Computed values

Crystal  Symmetry  System  measured  Theory  Remark  Work function φ [eV]
rutile MoO2  P42/mnm  (001) surface, 8.0 Å film  MoO2 (P21/c): work function = 5.9 eV (photoemission spectroscopy)  DFT (PBE)  -  4.03
ThPd2Si2(100)  I4/mmm  8.4 Å film  -  DFT (PBEsol)  -  4.20
HfTaTe4  P2/m  sheet, 4 layers  -  rev-vdW-DF2  -  4.71
CoFe(010)  Amm2  8.0 Å film  -  DFT (PBE)  -  4.84
Ru2RhCo2  R3m  (11-20) surface, 5.2 Å film  -  r2SCAN meta-GGA  doubtful  4.44
BaCu(10-10)  P63/mmc  7.8 Å film  BaCu (P63/mmc): work function = 2.5 eV  DFT (PBE)  -  2.68
D019 trititanium aluminide(0001)  -  4.6 Å film  -  HSE06 hybrid DFT  -  4.17
gold (Au)  -  (311)-oriented slab, about 12 Å thick  -  DFT (PBEsol)  -  5.14